Calculated properties

α-GeSe (Pnma) by r²SCAN+rVV10 -> formation energy -0.2 eV per atom [experiment: formation enthalpy -50.3 kJ/mol (298.15 K)]
CaCd2ZnSe4 (R3m) by MACE-MPA-0 (machine-learned potential) (remark: without LO-TO splitting) -> highest-frequency Γ mode without LO–TO splitting 235 cm-1
InSbS₄ (P2/m), under uniaxial strain of -1% in the [010] direction by HSE06+D3 -> calculated band gap 1.2 eV
RuPdCuGa (Pmmm) by TPSS -> formation energy -0.2 eV per atom
LuScTa2O8 (I-4m2) by LDA -> formation energy -3.4 eV per atom
ScMnRuSi₂ (I-4m2) by r²SCAN+rVV10 -> calculated band gap 0.0 eV
GeSi₃ (R-3), +1% strain along [0001], no Poisson relaxation by PBEsol -> near-Fermi-level density of states (DOS, window half-width ≈ 0.2 eV) 0.127 states/eV per atom, energy difference ΔE with respect to the unstrained lattice 0.947 meV atom⁻¹, stress along the uniaxial loading direction (positive for tension) 1.646 GPa
Ga₅P₄Sb (Cm) by PBEsol -> electron effective mass 0.25 m_0
high-pressure δ-divanadium pentoxide, shear strain of +4.5% between the [001] and [010] directions by GW (G0W0@HSE06) -> calculated band gap 2.8 eV [experiment: unstrained V2O5 (layered bulk V2O5, Pmmn): optical gap 2.35 eV (optical measurement from earlier literature)]
Ge₂Sn₂S₃Se (R3m), shear strain of +2.25% between the [1-100] and [0001] directions by PBEsol -> lowest optical-branch frequency at the BZ center (negative for an imaginary mode) 29.13 cm-1
Sc₂In₂S (R-3m) by LDA -> formation energy -1.1 eV per atom
aluminium monotelluride (R-3m) by HSE06+D3(BJ) -> calculated smallest direct gap 2.242 eV
2H-niobium(IV) sulfide (P6₃/mmc) by r²SCAN+rVV10 -> near-Fermi-level density of states (DOS, window half-width ≈ 0.2 eV) 0.895 states/eV per atom
LiSr₂CuAs₂ (P-6m2) by PBEsol -> elastic modulus C13 27.34 GPa, elastic modulus C33 76.51 GPa, elastic modulus C44 38.42 GPa, Hill-averaged Poisson ratio 0.195, polycrystalline longitudinal sound velocity 4.678 km/s, transverse elastic wave velocity in the polycrystal 2.880 km/s
Al₂PAs (P-4m2), 2 GPa by r2SCAN -> volume strain εV -2.257 %
ZrTaGe₂Si₂ (C2/m) by PBEsol -> Ta-site bond length averaged over the 12 nearest neighbours 2.859 Å
CsBrF₂ (R-3m) by OFR2 -> harmonic mean of the directional hole effective masses 2.376 m_0
Rb₂ZrCl₂Br₄ (C2/m) by DD-RSH-CAM -> calculated smallest direct gap 5.678 eV
Ti₄C (I4₁/amd) by HSE03+SOC -> near-Fermi-level density of states (DOS, window half-width ≈ 0.2 eV) 0.819 states/eV per atom
PtAu3 (C2/m), +2.4% biaxial strain in the (001) plane, other dimensions held by r²SCAN+SOC (remark: doubtful: the average over energy may be far from the value at the Fermi level itself, and can even change the other way) -> near-Fermi-level density of states (DOS, window half-width ≈ 0.2 eV) 0.407 states/eV per atom
CsRb₂KI₄ (Cmmm) by SOGGA11-X -> calculated band gap 6.1 eV
In₃Ga₂As₄Sb (R3m), (0001)-plane biaxial strain: +2% by HSE06 -> energy difference ΔE with respect to the unstrained lattice 7.897 meV atom⁻¹, average in-plane stress (tensile positive) 2.226 GPa
IrRu (Pm-3m) by MACE-MPA-0 (machine-learned potential) -> mean atomic volume 15 Å3/atom
Pt₆Ge₂Si (P-62m) by PBEsol (remark: without LO-TO splitting) -> highest-frequency Γ mode without LO–TO splitting 327 cm-1